Simulation summary

r²SCAN+rVV10 predicts that AsSF (201) (No. 19) has a γ_surf of 0.20 J/m².

r²SCAN+U+rVV10 gives Co7Si12O24Cl14 (P-3) (remark: the magnetic order is undecided) a largest atomic magnetic moment of 2.66 μ_B, a μ_0M_s of 0.25 T and an energy of the lowest non-ferromagnetic order relative to the ferromagnetic state of 0.0 meV per magnetic atom.

Boltzmann equation in r²SCAN predicts that zinc-blende GaN (F-43m) (temperature: 300, grain: 1) has an average lattice thermal conductivity at 300 K from the Boltzmann transport equation with r2SCAN of 224.05 W/(m·K), a lowest directional κL at 300 K (r2SCAN, phonon BTE) of 224.05 W/(m·K), a κL anisotropy (max/min) at 300 K from the r²SCAN phonon BTE of 1.00, a mean relative spectral width of the phonon modes at 300 K from Boltzmann transport theory at the r²SCAN level of 0.16 %, a relative coherence contribution to the lattice thermal conductivity at 300 K (BTE, r2SCAN) of 0.55 % and an average lattice thermal conductivity at 300 K for a grain size of 1 nm (BTE, r2SCAN) of 1.81 W/(m·K). Experimentally, GaN (P63mc) has a thermal conductivity of 2 W/(cm K) (300 K).

r²SCAN predicts that ZrTi2Nb4In (P4/mmm) has a net magnetic moment μ of 0.00 μ_B/atom.

r²SCAN predicts that the titanium molybdenum nitride TiMo3N (No. 129) has a cell volume per atom of 13.3 Å^3/atom.

PBEsol gives the zirconium nitride ZrN (No. 164) a cell volume per atom of 11.8 Å^3/atom. As measured, ZrN (Fm-3m) has a volume of 11.99 Å³/atom (diffraction).

r²SCAN gives the scandium gallium silicide Sc2GaSi (No. 38) (spin-orbit: if heavy) a lowest principal value of ρe-ph at 300 K from r2SCAN with any correction for spin-orbit interaction of 13.77 micro-ohm cm, a resistivity anisotropy ρ_max/ρ_min (r2SCAN, with any spin-orbit correction) of 5.06, a phonon-limited resistivity at 77 K from the Ziman formula (r2SCAN, including any spin-orbit correction) of 2.79 micro-ohm cm, a r2SCAN phonon-limited temperature coefficient of resistivity α at 300 K with any correction for spin-orbit coupling of 0.388 % per K, a Drude momentum relaxation time of electrons at 300 K in r2SCAN, with any spin-orbit coupling correction included of 14.4 fs and a r2SCAN plasma energy including any spin-orbit correction of 3.63 eV.

r²SCAN predicts that CuBe2AlTe4 (I-4) has a ρ of 5.16 g/cc, an energy relative to competing phases of 12 meV per atom and a cohesive energy of 3.45 eV atom⁻¹.

PBEsol gives intermetallic TiVPt4 (No. 47) a ρ of 16.72 g/cc, an energy relative to competing phases of 55 meV per atom and a total density of states (TDOS) at EF of 0.67 per eV per atom.

r²SCAN predicts that the iron palladium phosphide FePdP (No. 129) has a largest atomic magnetic moment of 1.85 μ_B, a μ_0M_s of 0.00 T, an abs((N_↑ − N_↓)/(N_↑ + N_↓)) at EF of 0.00 % and an energy of the lowest non-ferromagnetic order relative to the ferromagnetic state of -25 meV per magnetic atom.

r²SCAN+rVV10 gives RbNa2Bi (Fm-3m) a ρ of 4.52 g/cc, an energy relative to competing phases of -5 meV per atom and a cohesive energy of 1.92 eV atom⁻¹.

Meep, on r²SCAN with the gap of HSE06 gives the aluminum tantalum oxide AlTaO4 (No. 109) a polarization extinction ratio (PER) of the wire grid at 193 nm of 35.8 dB and a 193 nm transmittance as a wire-grid polarizer of 21 %.

r²SCAN gives the copper tantalum oxide CuTa3O8 (No. 2) a ρ of 7.47 g/cc, an energy relative to competing phases of 18 meV per atom and a cohesive energy of 6.96 eV atom⁻¹.

PBEsol gives the strontium palladium germanide SrPd2Ge (No. 166) an ωln of 9.7 meV, a London penetration depth λL in the clean limit of 39 nm, a ξ_clean of 988 nm and a λep⟨(ħω)²⟩ of 73 meV².

r²SCAN+rVV10 predicts that Li3Zr4Pt4In3Sn (No. 160) has a bulk elastic modulus of 137 GPa.

PBEsol gives the bismuth indium sulfide BiInS2 (No. 193) a ρ of 6.24 g/cc and an energy relative to competing phases of 17 meV per atom.

r²SCAN gives the lutetium sulfide Lu3S4 (No. 65) a net magnetic moment μ of 0.00 μ_B/atom.

HSE06 gives the manganese vanadium fluoride MnV2F6 (No. 12) (temperature: 300) (remark: without scattering by spins) a phonon thermal conductivity in the direction of highest conductivity at 300 K from HSE06 Boltzmann transport calculations of 15.49 W/(m·K), a κL,avg (300 K, isotopically pure, BTE, HSE06) of 9.10 W/(m·K), a phonon thermal conductivity along a at 300 K from the BTE with HSE06 force constants of 6.65 W/(m·K), a lattice thermal conductivity along the b axis at 300 K from the Boltzmann transport equation with HSE06 of 15.49 W/(m·K) and a lattice thermal conductivity along the c axis at 300 K (BTE, HSE06) of 5.35 W/(m·K).

r²SCAN with the coupling to phonons predicts that intermetallic ZrTc2 (No. 194) (spin-orbit: if heavy) has a r2SCAN electronic specific heat coefficient γ, including any spin-orbit correction of 13.37 mJ/(mol K²).

HSE06 predicts that the cesium niobium molybdenum telluride CsNbMoTe4 (No. 57) has a heat of formation of -0.67 eV atom⁻¹.

r²SCAN+rVV10 predicts that the (011) surface of NbO2 (P21/c) (remark: perhaps lowered by a distortion) has a γ_surf of 1.19 J/m².

r²SCAN predicts that the calcium scandium platinum phosphide Ca2ScPt7P3 (No. 119) has a net magnetic moment μ of 0.00 μ_B/atom.

PBEsol predicts that the (101) face of lithium indium germanide Li2In3Ge3 (No. 119) has a γ_surf of 0.72 J/m².

r²SCAN gives OsGeSi (110) (No. 64) an E_vac − EF of 4.88 eV.